According to HSE06@PBE, ordered Ga0.5Al0.5N (P3m1, trigonal) (ordered P3m1 structure with 50% unlike-atom pairs) has a calculated band gap of 4.2 eV.
According to HSEsol, CrGaS2I2 (Pmm2, orthorhombic) has a calculated band gap of 1.3 eV.
According to PBE0, ScN (P63/mmc, hexagonal) has a calculated band gap of 1.7 eV. When ScN (Fm-3m) is measured, the band gap is 0.9 eV.
At the GW (G0W0 from PBE) level, ordered MoS0.5Se1.5 (P3m1, trigonal) shows a calculated band gap of 1.0 eV.
According to PBEsol, ordered AlP0.75As0.25 (Pm, monoclinic) (+1.5% biaxial strain parallel to (100), zero out-of-plane strain) has a calculated band gap of 1.4 eV.
At the PBE level, ordered Cs0.5K0.5GeCl3 (P4/mmm, tetragonal) (pressure: 1.5 GPa) shows a calculated band gap of 0.3 eV.
At the AM05 level, S (Pm-3m, cubic) shows a calculated band gap of 0.0 eV. In experiments on S (native sulfur, Fddd), the band gap is 2.6 eV (approximate).
According to PBE, ordered Sc0.5Al0.5N (C2/m, monoclinic) has a calculated band gap of 0.8 eV.
According to HSE06, Ge3Si (P-6m2) (-1% uniaxial strain along [0001]) has a calculated band gap of 0.8 eV.
At the HSE06@PBE level, 1T-HfS2 (P-3m1) (+1% uniaxial strain along [11-20]) shows a calculated band gap of 1.7 eV. Experiment gives unstrained HfS2 (P-3m1) a band gap of 2.02 eV (300 K, transmittance and thermoreflectance).
At the GW (G0W0 from PBE) level, WS2 (P63/mmc, hexagonal) ((0001) biaxial strain, ε = +1.5%) shows a calculated band gap of 1.3 eV. In the lab, unstrained WS2 (P63/mmc) shows a band gap of 1.32 eV (indirect, bulk).
According to r2SCAN, SnZnO2 (P4mm) has a calculated band gap of 1.8 eV.
According to GW (G0W0 from PBE), Ga2AlP3 (I-4m2, tetragonal) ((001) biaxial strain, ε = +1.5%) has a calculated band gap of 2.0 eV.
At the AM05 level, ordered Sc0.6In0.4N (R-3m, rhombohedral) shows a calculated band gap of 1.1 eV.
According to PBE, Ag2Cu3NiSn2 (Pm, monoclinic) (-4.5% uniaxial deformation along [010]) has a calculated band gap of 0.0 eV.
According to HSE06, ScNbP2I2 (Pm, monoclinic) has a calculated band gap of 1.1 eV.
At the PBE level, YSc2In3N6 (Cm) shows a calculated band gap of 1.1 eV.
According to PBE, PbSnBi2 (P3m1) has a calculated band gap of 0.0 eV.
According to PBE, Bi-IV has a calculated band gap of 0.0 eV. When Bi (phase not stated) is measured, the band gap is 0.8 eV (monolayer, planar honeycomb bonded to SiC(0001), topologically nontrivial gap).
According to r2SCAN, WMo2N3 (P-6m2) (+2% biaxial strain in the (11-20) plane) has a calculated band gap of 0.0 eV.
At the LDA level, MoReS2Te2 (P3m1, trigonal) ((0001) biaxial strain, ε = -4.5%) shows a calculated band gap of 0.0 eV.
According to GFN1-xTB (tight binding), Ge3Si13 (Pm) has a calculated band gap of 0.3 eV.
At the HSE06@PBE level, SiO2 (I41/amd, tetragonal) ((100) biaxial strain, ε = +1.5%) shows a calculated band gap of 7.8 eV. In the lab, unstrained SiO2 (amorphous) shows a band gap of 8.8 eV (photoconductivity threshold taken as the gap).
According to PBE, ordered Cd0.5Zn0.5Ga2O4 (F-43m, cubic) (cell parameters taken from CdZnIn4O8) has a calculated band gap of 1.0 eV.